{"compound": "LiYbSe2", "space_group": "R-3m, no. 166", "method": "BEEF-vdW", "bulk modulus [GPa]": 45}
{"compound": "AgSnGaF6", "space_group": "P3", "method": "rev-vdW-DF2", "volume [Å³/atom]": 14}
{"compound": "Ag3Mn3VSe8", "space_group": "R-3m, no. 166", "method": "PET-OMat-S (machine-learned potential)", "shear modulus (Hill average) [GPa]": 10.78, "Young's modulus (Hill average) [GPa]": 30.33, "elastic constant C11 [GPa]": 82.35, "elastic constant C12 [GPa]": 34.96, "elastic constant C13 [GPa]": 43.96, "elastic constant C33 [GPa]": 75.29}
{"compound": "Mg3Hg4Se7", "space_group": "R3m, no. 160", "method": "DFT (r2SCAN)", "formation energy [eV/atom]": -0.8}
{"compound": "rutile stannic oxide", "space_group": "P4_2/mnm, no. 136", "system": "[110], [001] shear strain component = +2.25%", "method": "hybrid DFT (HSE06)", "remark": "doubtful: two programs disagree under PBEsol", "calculated smallest direct gap [eV]": 2.897, "measured": "SnO2 (P42/mnm): band gap = 3.6 eV (n-type)"}
{"compound": "Li2BeSnSe4", "space_group": "I-4, no. 82", "method": "DFT (PBEsol)", "electron effective mass [m_e]": 0.29}
{"compound": "InGaAl4Bi4P2", "space_group": "Cm, no. 8", "method": "DFT (r2SCAN)", "density [g/cm³]": 5.751, "mean distance to the nearest neighbour [Å]": 2.554, "lattice constant a [Å]": 22.49, "lattice constant b [Å]": 4.309, "lattice constant c [Å]": 7.524, "β of the conventional cell [°]": 109.5}
{"compound": "NbAu5", "space_group": "Cmmm, no. 65", "system": "(001)-plane biaxial strain: -1%", "method": "DFT (r2SCAN)", "longest distance from Nb to its first shell of neighbours [Å]": 2.985, "strain normal to the (001) plane [%]": 1.636}
{"compound": "C6H10N2O4", "space_group": "Ibam, no. 72", "method": "r²SCAN+D3(BJ)", "remark": "without LO-TO splitting", "highest zone-center phonon [cm-1]": 3235}
{"compound": "LiVTe2", "space_group": "P6_3/mmc, no. 194", "method": "DFT-LDA", "calculated band gap [eV]": 0.3}
{"compound": "Ta3Au3Zn3Al2Ga", "space_group": "P-1, no. 2", "method": "r²SCAN+SOC", "remark": "doubtful: it includes the strain energy of another functional's geometry", "formation energy [eV/atom]": -0.2}
{"compound": "AuCu3", "space_group": "I4/mmm, no. 139", "system": "uniaxially strained by +4.5% along [001]", "method": "DFT (r2SCAN)", "volume [Å³/atom]": 13, "measured": "unstrained AuCu3 (Pm-3m): volume = 13.08 Å³/atom (diffraction)"}
{"compound": "Mn3Se4", "space_group": "Fd-3m, no. 227", "method": "MS2", "remark": "doubtful: it includes the strain energy of another functional's geometry", "formation energy [eV/atom]": -0.6}
{"compound": "MgAl2SnO6", "space_group": "P-3m1, no. 164", "method": "SevenNet-l3i5 (machine-learned potential)", "remark": "doubtful: it includes the strain energy of another functional's geometry", "formation energy [eV/atom]": -2.4}
{"compound": "Ta2GaC MAX phase", "space_group": "P6_3/mmc, no. 194", "method": "hybrid DFT (HSE06)", "density of states within about 0.2 eV of the Fermi level [states/eV per atom]": 0.292}
{"compound": "ZrSi", "space_group": "Cmmm", "system": "on the lattice of TiSi", "method": "DFT (PBEsol)", "calculated band gap [eV]": 0.0, "measured": "unstrained ZrSi (B27, Pnma): band gap = 0 eV (metallic, no gap)"}